First-principles data

When monoclinic AuLaS2 (space group Pc, no. 7) is calculated with optPBE-vdW, the V/N is 28.9 Å3/atom.

When rhombohedral Ga3Ru4Mg (space group R-3m, no. 166) is calculated with DFT (PBEsol), the V/N is 13.7 Å3/atom.

When C40 TiSi2 (uniaxial strain ε = +1.5% along [1-100]) is calculated with r2SCAN meta-GGA, the V/N is 14.1 Å3/atom. As measured, unstrained TiSi2 (Fddd) has a volume of 14.14 Å³/atom (diffraction).

When trigonal NiCs2TeO6 (space group P-3m1, no. 164) (under 8 GPa) is calculated with SG4, the V/N is 15.3 Å3/atom.

When rhombohedral GaRhRuMn (space group R3m, no. 160) (under 6 GPa) is calculated with DFT (PBEsol), the V/N is 12.8 Å3/atom.

We ran r2SCAN meta-GGA on triclinic BiPb2SbTe5 (space group P1, no. 1) and found that its V/N is 36.7 Å3/atom.

We ran DFT-LDA on CSe2 (space group P-3m1) and found that its V/N is 15.7 Å3/atom.

When monoclinic TiCdBaSe4 (space group P2_1/m, no. 11) (ε_biax = +2% in the (100) plane) is calculated with r2SCAN meta-GGA, the V/N is 30.1 Å3/atom.

When orthorhombic SnCu2SiP4 (space group Fmm2, no. 42) is calculated with PET-OMAD-S (machine-learned potential), the V/N is 19.0 Å3/atom.

We ran HSE06 hybrid DFT on cubic PbO (space group Fm-3m, no. 225) and found that its V/N is 17.6 Å3/atom. In the lab, PbO (P4/nmm) shows a volume of 19.67 Å³/atom (182 K, diffraction).

We ran PBEsol+D3(BJ) on δ-AuSn (space group P63/mmc) (-2% biaxial strain in the (0001) plane) and found that its V/N is 21.3 Å3/atom. Experimentally, unstrained AuSn (P63/mmc) has a volume of 22.35 Å³/atom (diffraction).

When BaPb2Te3 (space group P-3m1) (+1% biaxial strain in the (0001) plane) is calculated with r2SCAN meta-GGA, the V/N is 38.2 Å3/atom.

When triclinic C16H22Br6F2N2Si (space group P-1, no. 2) is calculated with BEEF-vdW, the V/N is 13.2 Å3/atom.

When tetragonal ZnNbNO (space group P4/nmm, no. 129) is calculated with HSE06 hybrid DFT, the V/N is 10.8 Å3/atom.

When triclinic C5H5N3O (space group P-1, no. 2) (under 4 GPa) is calculated with HSE06+D3(BJ), the V/N is 8.0 Å3/atom. Experiment gives C5H5N3O (P-1) at ambient pressure a volume of 9.55 Å³/atom (10 K, diffraction).

We ran r²SCAN+SOC on cubic ZnNi4U (space group F-43m, no. 216) and found that its V/N is 13.1 Å3/atom.

When tetragonal AuYBa2O6 (space group P4/mmm, no. 123) (ordered P4/mmm structure with 67% unlike-atom pairs) is calculated with r2SCAN meta-GGA, the V/N is 15.1 Å3/atom.

When B2 InY (space group Pm-3m) is calculated with optB88-vdW, the V/N is 26.5 Å3/atom. When InY (Pm-3m) is measured, the volume is 27.65 Å³/atom (diffraction).

We ran r2SCAN meta-GGA on Ti2Co5NiAl4 (space group I4/mmm) (+1.5% uniaxial strain along [001]) and found that its V/N is 12.0 Å3/atom.

We ran DFT (PBEsol) on cubic GeNbF6 (space group Fm-3m, no. 225) and found that its V/N is 18.5 Å3/atom.

When triclinic C12H11Cl3CoN6 (space group P-1, no. 2) (under 2 GPa) is calculated with r²SCAN+D3(BJ), the V/N is 10.4 Å3/atom. Experimentally, C12H11Cl3CoN6 (P-1) at ambient pressure has a volume of 11.87 Å³/atom (100 K, diffraction).

When tetragonal Au2CoMgB (space group P4/mmm, no. 123) is calculated with BEEF-vdW, the V/N is 15.1 Å3/atom.

We ran DFT-LDA on trigonal Ti2HfS2Se4 (space group P3m1, no. 156) and found that its V/N is 20.4 Å3/atom.

When Sr2Ni2SiGe5 (space group Amm2) is calculated with r2SCAN meta-GGA, the V/N is 18.7 Å3/atom.